Simulation summary

DFT (r2SCAN) gives CrB-type CaSi (Cmcm) a mass density of 2.39 g/cc, an energy relative to the most stable decomposition products of -62 meV per atom, an E_coh per atom of 3.98 eV atom⁻¹ and a density of states at the Fermi level of 0.37 per eV per atom. In the lab, it shows a density of 2.39 g/cm³.
r2SCAN+rVV10 gives LuAlC (Cmcm) a computed electronic band gap of 0.00 eV.
PBE+D3 predicts that NbO2Cl (Pnma) has an E_f of -2.26 eV atom⁻¹.
DFT (r2SCAN) predicts that RhAsS (Pmn2_1) has a Debye sound velocity of 3.92 km/s, a highest acoustic velocity v_max over all propagation directions of 7.02 km/s, a speed of the slowest acoustic mode in its slowest direction of 2.81 km/s, a Zac (polycrystalline) of 43.1 MRayl and a minimum lattice thermal conductivity at room temperature (Cahill model) of 0.98 W/mK.
r2SCAN+rVV10 gives Na2LiAlF6 (Pna2_1) (remark: without LO-TO splitting) a highest optical phonon frequency at Γ of 710 cm^-1.
DFT-PBEsol gives TiNbB4 (P6/mmm) an intrinsic (phonon-limited) resistivity along the easy transport direction at room temperature of 5.24 μΩ·cm, a ratio of the largest to the smallest principal resistivity of 1.04, an electron-phonon resistivity at 77 K in the Ziman approximation of 0.23 μΩ·cm, a phonon-limited temperature coefficient of resistivity α (300 K) of 0.51 % per K, a Drude relaxation time at room temperature of 20.3 fs and a plasma frequency (PBEsol) of 6.73 eV.
DFT (r2SCAN) predicts that ThOsI (P-3m1) (remark: the magnetic order is undecided) has a largest local moment of 0.14 μ_B, a saturation magnetization of 0.02 T, an absolute value of the spin polarization at EF of 41 % and an energy of the lowest non-ferromagnetic order relative to the ferromagnetic state of 3 meV per magnetic atom.
r2SCAN+rVV10 predicts that Rb2PdPt2Te4 (Fmmm) has an electron effective mass for density of states calculations of 1.06 m_0, an effective electron mass mn* in the direction of lowest mass of 0.22 m_0, an electron effective mass in the heaviest direction of 2.62 m_0, a CB to CB+1 separation ΔE at the CBM k-point of 0.64 eV, a hole density-of-states effective mass of 0.78 m_0 and a minimum eigenvalue of the hole effective-mass tensor of 0.33 m_0.
r2SCAN+D4 gives CdI2-type GeI2 (P-3m1) an electron effective mass m* of 0.36 m_0.
DFT (r2SCAN) predicts that TiGaAl (I4_1/amd) has a total solar absorptance of a smooth, flat surface of 44 %, a localised surface plasmon Q factor (−ε1/ε2) for 633 nm light of 0.00, a reflectance R at λ = 633 nm of 54 %, a daylight transmittance at a film thickness of 10 nm of 22 %, a variation of reflectance R with polarisation at 633 nm of 1 points and an average interband ε2 from 800 to 2500 nm of 36.3.
HSE06+D3 gives InSCl (Pmmn) a computed smallest direct band-gap energy Eg,dir of 2.72 eV and a mass density of 4.37 g/cc.
r2SCAN with independent particles and HSE06's gap, at long wavelengths predicts that AgInHfBr6 (R3) (gap: HSE06, wavelength: 589, thickness: 500) has a zero-frequency IPA refractive index n(0) of 2.16 and a zero-frequency birefringence at the independent-particle level of 0.136.
hybrid DFT (HSE06) predicts that Li2Zn3Mo4N8 (P-3m1) has a computed electronic band gap of 1.26 eV.
hybrid DFT (HSE06) gives SbSeBr (P3m1) a computed smallest direct band-gap energy Eg,dir of 1.36 eV.
r2SCAN+rVV10, for its lowest face gives BaPt (P6_3/mmc) a specific surface energy of 0.74 J/m2 and a Φ of 1.98 eV.
hybrid DFT (HSE06) predicts that LiHg(BF4)F2 (P1) has a computed smallest direct band-gap energy Eg,dir of 6.73 eV.
DFT (r2SCAN) gives Nb4C3 (Pm-3m) an average interband ε2 from 800 to 2500 nm of 34.3, a mean absorption cross section per unit volume of a small sphere in water at wavelengths from 700 to 1350 nm of 6.6 μm² per μm³ and a mean absorption cross section per unit volume of a small sphere in water at wavelengths from 400 to 700 nm of 12.4 μm² per μm³.
r2SCAN+rVV10 predicts that Pb2HgO2Cl2 (C2/m) has an electron effective mass for density of states calculations of 0.61 m_0, an effective electron mass mn* in the direction of lowest mass of 0.40 m_0, an electron effective mass in the heaviest direction of 1.01 m_0, a CB to CB+1 separation ΔE at the CBM k-point of 0.78 eV, a hole density-of-states effective mass of 1.02 m_0 and a minimum eigenvalue of the hole effective-mass tensor of 0.91 m_0.
DFT (r2SCAN) gives Li2MgSiO4 (P2_1/c) a lattice contribution to the thermal conductivity at room temperature, maximized over direction (Boltzmann equation, r2SCAN functional) of 11.42 W/mK, a Λ50 at room temperature (phonon BTE, r2SCAN) of 52.4 nm, an isotopically pure average lattice thermal conductivity at room temperature (r2SCAN, BTE) of 10.82 W/mK and a four-phonon contribution to the total scattering rate of heat-carrying phonons at room temperature (BTE, r2SCAN) of 5 %.
PBEsol with the coupling to phonons predicts that BaRh2Ge2 (I4/mmm) has a Sommerfeld constant γ of 3.51 mJ/(mol K²).
DFT (r2SCAN) gives NaI3Br3 (P1) an E_f of -0.55 eV atom⁻¹.
an independent-particle absorption spectrum (r2SCAN+rVV10, shifted to HSE06's gap) gives Hg3Ta2O2F8 (C2/m) a birefringence (λ = 589 nm) of 0.714, a n(589 nm) of 2.04 and a computed optical absorption edge minus bandgap of 0.19 eV.
the Bethe-Salpeter equation (on r2SCAN's bands) gives NaBaV3O9 (P-6c2) (gap: G0W0) an Eb^BSE (lowest singlet exciton) of 2.310 eV, an energy of the first bright exciton relative to the lowest singlet exciton of 858 meV, an energy of the first non-dark singlet exciton relative to the lowest singlet of 0.000 meV, a total oscillator strength per unit volume of the lowest-energy bright exciton of 0.23 per nm³, a lowest bright exciton oscillator strength for optimally polarised light of 0.3 per nm³ and an energy of the lowest singlet exciton relative to the lowest triplet of 398.1 meV.
DFT (r2SCAN) gives Nb4NiSn2Si (I4/mcm) an RMS Fermi velocity vF,rms of 2.36 10⁵ m/s.
r2SCAN+rVV10 predicts that 2H-GaSb has a highest hole effective mass in any crystal direction of 0.59 m_0, a VB1–VB2 splitting at the VBM of 0.00 eV, a smallest vertical gap to the next band up among states near the conduction band edge of 0.08 eV, a minimum splitting between the top two valence bands near the VBM of 0.00 eV, a larger of the average electron and hole effective masses of 0.40 m_0 and a contrast in directionality between electrons and holes of 5.9. In experiments on GaSb (F-43m), the hole mass is 0.28 m_e.
r2SCAN+D4 gives SbSBr (P2_1/m) a computed electronic band gap of 1.75 eV. Measurements on SbSBr (Pnma) find a band gap of 2.2 eV.
DFT (r2SCAN) gives Ta3B2S2 (P-6m2) a total magnetic moment per atom of 0.00 Bohr magnetons per atom.
DFT (r2SCAN) gives Li2Ge4O9 (Pca2_1) an electron effective mass m* of 0.43 m_0.
r2SCAN+rVV10 gives HgVAsO6 (P3) (no spin) a mean atomic volume of 11.4 Å³/atom.
hybrid DFT (HSE06) predicts that Sr3AsN (Cmcm) has a computed electronic band gap of 0.30 eV.
DFT (r2SCAN) gives BaZnSi2O6 (Pmmm) an E_f of -2.33 eV atom⁻¹.
DFT-PBEsol gives LiBe2P2 (P-3m1) an Allen–Dynes logarithmic average frequency of 17.8 meV, a London magnetic penetration depth of the defect-free crystal of 57 nm, a ξ_clean of 108 nm, a Fermi-surface variation of the superconducting energy gap Δ of 24 % and a λ⟨ω²⟩ of 826 meV².